{"formula": "Li4MoO5", "sg": "P-1", "lab value": "volume = 8.91 Å³/atom (diffraction)", "xc": "r2SCAN", "cell volume per atom [Å³/atom]": 8.8}